Computed values

[PET-MAD-S 1.6+D3(BJ) (machine-learned potential)] cubic MgV2O6 in Fm-3m, cubic: atomic volume = 11.0 Å3/atom; vs experiment: MgV2O6 (C2/m): volume 11.28 Å³/atom (diffraction)
[revPBE] KBiS2 in R-3m: atomic volume = 29.1 Å3/atom; vs experiment: volume 27.18 Å³/atom (293 K, diffraction)
[PET-OMAD-S (machine-learned potential)] tetragonal ScZn2 in I4/mmm, tetragonal: heat of formation = -0.28 eV/atom
[Stillinger-Weber (force field)] MoSeTe, free-standing 2D crystal, in-plane ε_xx = ε_yy = +1.5%: E_strain = 5.439 meV atom⁻¹, mean in-plane 2D stress (positive = tensile) = 1.645 N/m
[PET-OMat-S (machine-learned potential)] orthorhombic ScGeSbTe4 in Cmme, orthorhombic: heat of formation = -0.38 eV/atom
[GGA-PBEsol] orthorhombic Au12Sn3Sb in Pmm2, orthorhombic: calculated band gap E_g = 0.00 eV
[GGA-PBE] fluorite TiO2 in Fm-3m, cubic: calculated smallest valence-to-conduction band gap at the same k-point = 1.768 eV; vs experiment: TiO2 (anatase, I41/amd): smallest direct gap 3.5 eV
[PBE+D3(BJ)] trigonal S in P3221, trigonal, at 1.5 GPa: atomic volume = 21.4 Å3/atom; vs experiment: S (Fddd) at ambient pressure: volume 25.78 Å³/atom (diffraction)
[PET-MAD-S 1.6 (machine-learned potential)] NbMoS4, free-standing 2D crystal, ΔL/L_0 = +1.5% along the in-plane direction orthogonal to a shortest lattice vector, other dimensions clamped: E_strain = 2.158 meV atom⁻¹, 2D uniaxial stress σ (positive in tension) = 1.487 N/m
[DFT-LDA] rhombohedral TiTa in R-3m, rhombohedral: atomic volume = 16.9 Å3/atom
[PET-MAD-S 1.6 (machine-learned potential)] ZnTe: Voigt–Reuss–Hill shear modulus = 24.03 GPa, Hill Young's modulus E_H = 61.63 GPa, elastic stiffness constant C11 = 67.92 GPa, elastic stiffness constant C12 = 36.83 GPa, elastic stiffness constant C44 = 32.18 GPa; vs experiment: shear modulus 23.5 GPa, Young's modulus 60 GPa (polycrystal, 298 K), C11 71.34 GPa (cubic, single crystal, 298 K, constant E), C12 40.7 GPa (300 K), C44 30.8 GPa (cubic)
[GGA-PBE] RuFeBr6, free-standing 2D crystal, in-plane ε_xx = ε_yy = +1.6%: density of states within about 0.2 eV of the Fermi energy = 0.773 states/eV per atom, spin polarisation near the Fermi level = -95.51 %, maximum local spin moment = 3.602 μB